Simulation summary

compound  space group  system  functional  remark  result  measured
Ti4CrCN4  C2/m  neutral N vacancy (next to 1 Cr and 5 Ti), 30-atom cell, from the pure elements  BEEF-vdW  not the ground state; doubtful: it includes the strain energy of another functional's geometry  formation energy 2.03 eV  -
AlAg4CuCo2  P4mm  -  MACE-MPA-0 (machine-learned potential)  -  volume 14.9 Å³ per atom  -
In4Cu4Pb3Mg3  C2/m  -  PET-OMat-S (machine-learned potential)  -  formation energy 0.05 eV per atom  -
(110) InRhZrMg surface  F-43m  4.6-Å-thick slab  LDA+SOC  -  surface energy 1.51 J/m²  -
(11-20) BiHgAs surface  R3m  10.0-Å-thick slab  PBEsol  -  ionization potential 4.25 eV  -
SrIrGaO6  P312  -  r2SCAN+SOC  -  density of states within about 0.4 eV of the Fermi level 0.522 states/eV per atom  -
ordered Al0.25In0.75P  Cmce  -  r2SCAN  -  calculated band gap 0.00 eV  Al0.25In0.75P (alloy, P63mc): band gap = 2.05 eV (nanostructure, 300 K, cathodoluminescence)
(100) MoSc2Si2 surface  P4/mbm  13.3-Å-thick slab  r2SCAN  -  mean distance to the nearest neighbour 2.557 Å; distance between the film's outermost nuclei 12.12 Å; shortest distance between two atoms 2.414 Å  -
Mg6IrZn  I4/mmm  -  SCAN  -  density of states within about 0.4 eV of the Fermi level 0.314 states/eV per atom  -
tellurobismuthite (Bi2Te3)  -  2D sheet, N = 2 layers  r2SCAN+rVV10  -  ionization potential 5.29 eV  Bi2Te3 (R-3m): ionisation energy = 5.3 eV (photoemission threshold)
fergusonite LaNbO4  C2/c  -  HSE06  -  calculated widest gap near the Fermi level 5.464 eV; calculated gap between filled and empty levels 5.464 eV  band gap = 4.35 eV (monoclinic fergusonite, powder, UV-vis diffuse reflectance)
(110) Ir5CrV4 surface  P4/mmm  7.6-Å-thick slab  r2SCAN+rVV10  -  work function 5.02 eV  -
(100) MgRa2F6 surface  I4/mmm  8.2-Å-thick slab  r2SCAN  -  calculated band gap 6.31 eV  -
alpha-LaB3O6  -  phosphorus substituting for oxygen (P_O) (site 1 of 3), 1 out of 36  HSE06  -  lattice constant a 10.26 Å; lattice constant b 8.201 Å; lattice constant c 6.782 Å; mean distance from the doped site to its 2 nearest neighbours 1.928 Å; change in volume per atom 4.367 %  -
CsMgInAs2  C2/m  (010) surface, 8.8 Å film  HSE06  -  ionization potential 3.97 eV  -
Ag2GeS3  Cm  beryllium substituting for germanium (Be_Ge), 1 out of 6  HSE06  doubtful  net spin moment of the cell 2 μB  -
pašavaite (Pb2Pd3Te2)  -  -  HISS  -  density of states within about 0.4 eV of the Fermi level 0.231 states/eV per atom  -
AlCo6Fe5  C2/m  -  r2SCAN  -  density of states within about 0.4 eV of the Fermi level 0.279 states/eV per atom; spin polarisation near the Fermi level 2.11 %; largest spin moment on one atom 3.103 μB  -
perovskite TiYO3  Pnma  germanium substituting for oxygen (Ge_O) (4-fold site), 1 out of 24  r2SCANh  doubtful  calculated widest gap near the Fermi level 0.925 eV  undoped TiYO3 (orthorhombic perovskite, Pnma): band gap = 1.0 eV (Mott gap)
ordered BaPbHf0.5Zr1.5O6  P-4m2  -  SevenNet-l3i5 (machine-learned potential)  -  formation energy -2.84 eV per atom  -
Hf3Te  P1  neutral hafnium vacancy (V_Hf) (next to 10 Hf and 3 Te), 32-atom host supercell  PBEsol  -  density of states within about 0.4 eV of the Fermi level 0.737 states/eV per atom  -
BaIrGe  P213  (001) surface, 10.1 Å film  HSE06  -  density of states within about 0.2 eV of the Fermi level 0.358 states/eV per atom  -
TaNb4Ga3  I4/mcm  (101) surface, 6.8 Å film  HSE06  doubtful: it includes the strain energy of another functional's geometry  surface energy 2.35 J/m²  -
(001) Nb6Ti2Zr surface  C2/m  14.0-Å-thick slab  PBEsol  -  surface energy 2.22 J/m²  -